formula; symmetry; case; functional; remark; result; lab value
AlC2MgW4; No. 187; -; DFT (LDA); -; formation energy 0.0 eV per atom; -
CdPb2SnTe4; No. 99; -2.4% (110) biaxial strain; optPBE-vdW; -; volume 32 Å³ per atom; -
AsIrTe; No. 31; +1% (100) biaxial strain; DFT-r2SCAN; without LO-TO splitting; highest zone-center phonon 261 cm⁻¹; -
Cd3Hg3Se2Te4; Cm; +2.4% uniaxial strain along [010], other dimensions held; Stillinger-Weber (force field); -; "energy relative to the unstrained cell 4.050 meV/atom; uniaxial stress, positive in tension 1.675 GPa"; -
Nb4Ni; Fmmm; at 12 GPa; DFT-r2SCAN; -; lowest optical phonon at the zone centre (negative if imaginary) 81.47 cm⁻¹; -
MoNiSi2; Cm; -; DFT-r2SCAN; -; formation energy -0.2 eV per atom; -
yttrium orthotantalate; No. 36; -; DFT-PBEsol; -; "transverse speed of sound in a polycrystal 3.180 km/s; elastic Debye temperature 445.2 K"; -
InMgNi; No. 107; constrained to the MgPtIn lattice; DFT-PBEsol; -; "resistivity times mean free path, ρλ (in the basal plane) 10.88 10⁻¹⁶ Ω m²; resistivity times mean free path, ρλ (along c) 13.26 10⁻¹⁶ Ω m²"; -
CoIn2Pd2; No. 156; -; DFT-r2SCAN; doubtful; bulk modulus 108 GPa; -
Cu3SSe3V; No. 160; -; r²SCAN+rVV10; -; electron effective mass 1.62 electron masses; -
Ga4SeTe3; No. 156; at 6 GPa; r²SCAN+D3(BJ); -; theoretical smallest direct gap 0.791 eV; -
FeRuScZr; No. 216; -2.25% (001) biaxial strain; DFT-HSE06; -; "density of states within about 0.2 eV of the Fermi level 0.367 states/eV per atom; mean Fermi velocity 7.441 10⁵ m/s; energy relative to the unstrained cell 18.96 meV/atom; mean in-plane stress, positive in tension -8.738 GPa"; -
Ga2V2Y; No. 139; -; DFT-PBEsol; -; formation energy -0.3 eV per atom; -
CoCuTiW; No. 47; uniaxially strained by +2% along [001]; optB88-vdW; -; volume 13 Å³ per atom; -
As2Ir2Zr; No. 139; -; DFT-r2SCAN; -; formation energy -0.3 eV per atom; -
Br3Fr2I2Na3; No. 12; -; DFT-PBEsol; -; "lowest optical phonon at the zone centre (negative if imaginary) 28.40 cm⁻¹; mean electronic relative permittivity 3.038; long-wavelength refractive index (mean over directions) 1.743"; -
gallium(II) oxide; No. 44; -; DFT-r2SCAN; -; volume 15 Å³ per atom; -
Mo2C; P-3m1; on the lattice of Ta2C; DFT-r2SCAN; -; "resistivity times mean free path, ρλ (in the basal plane) 9.398 10⁻¹⁶ Ω m²; resistivity times mean free path, ρλ (along c) 6.400 10⁻¹⁶ Ω m²"; -
Mn2Se4Sn; No. 65; -; DFT-HSE06; -; volume 23 Å³ per atom; -
Al5Ta; No. 38; -; DFT-HSE06; -; volume 16 Å³ per atom; -
BiClHg3I2; No. 6; -; DFT-r2SCAN; without LO-TO splitting; highest zone-center phonon 192 cm⁻¹; -
AlAsP3Sb3; No. 38; -; DFT-HSE06; -; theoretical band gap 0.0 eV; -
Ba3Sn2O7; Cmmm; +2% biaxial strain in the (001) plane, other dimensions held; DFT-r2SCAN; -; "mean distance to the nearest neighbour 2.256 Å; shortest distance from Ba to its first shell of neighbours 2.806 Å; longest distance from Ba to its first shell of neighbours 2.960 Å"; -
Cd2S2Se3Zn3; No. 160; +2% (11-20) biaxial strain; DFT-HSE06; -; volume 25 Å³ per atom; -
IrSiTa; No. 216; -2.25% (001) biaxial strain; TPSS; -; volume 17 Å³ per atom; unstrained IrSiTa (Pnma): volume 14.64 Å³/atom (diffraction)
Hg2MgTe3; No. 44; at 6 GPa; PET-OMat-S (machine-learned potential); without LO-TO splitting; highest zone-center phonon 300 cm⁻¹; -
Be3CdS2Se2; R3m; -; DFT-r2SCAN; -; hole mass (harmonic mean over directions) 0.527 m_e; -
LuInSe2; R3m; -; rVV10; -; lowest optical phonon at the zone centre (negative if imaginary) 43.20 cm⁻¹; -
CaRh2Y; No. 123; -; PET-OMat-S (machine-learned potential); -; "shear modulus (Hill average) 35.80 GPa; Young's modulus (Hill average) 93.32 GPa; elastic constant C11 144.2 GPa; elastic constant C12 51.69 GPa; elastic constant C13 46.10 GPa; elastic constant C33 135.9 GPa"; -
N5Nb4; No. 87; -; DFT-HSE06; -; density of states within about 0.2 eV of the Fermi level 0.153 states/eV per atom; -
GeIrTa; No. 216; -2% (110) biaxial strain; HISS; -; theoretical smallest direct gap 2.780 eV; -
C54 titanium disilicide; -; -1.6% (100) biaxial strain; optB88-vdW; -; density of states within about 0.2 eV of the Fermi level 0.357 states/eV per atom; -